Computed values

Compound, Symmetry, Theory, Volume [Å³ per atom], lab value
PdBaSi₃, No. 107, r2SCAN, 20, -
TbGa2, P6/mmm, PBEsol, 20, volume = 20.25 Å³/atom (diffraction)
Bi₆Sn₃Sb₂As, No. 12, r2SCAN, 31, -
Mg₂SrBa₂As₄, No. 12, PBEsol, 28, -